Compound & Symmetry & System & Theory & Remark & Static εr & lab value \\
\hline
TlHfS2Cl & P21/m & uniaxially strained by +3% along [010], zero transverse strain & r²SCAN & - & 25 & - \\
K2MgGeS4 & I-42m & - & r²SCAN+D3(BJ)-ATM & - & 7 & - \\
8H-SiC & P63mc & -1.5% uniaxial strain along [1-100] & r²SCAN+D3(BJ)-ATM & - & 10 & unstrained SiC (4H, P63mc): static permittivity 9.7 (300 K) \\
RbNbO3 & R3m & on the lattice of KNbO3 & PBEsol & - & 46 & unstrained RbNbO3 (Amm2): static permittivity 76 (powder, 200 K, dielectric measurement) \\
RbK4AuBi2 & R-3m & - & r²SCAN & doubtful & 14 & - \\
MgCdZn2Se4 & Amm2 & - & r²SCAN+D3(BJ) & - & 9 & - \\
Mg3HgS4 & P-43m & - & PBEsol+D4 & - & 9 & - \\
zinc-blende SrO & F-43m & - & r²SCAN+D4 & - & 7 & SrO (cubic, Fm-3m): static permittivity 13.3 \\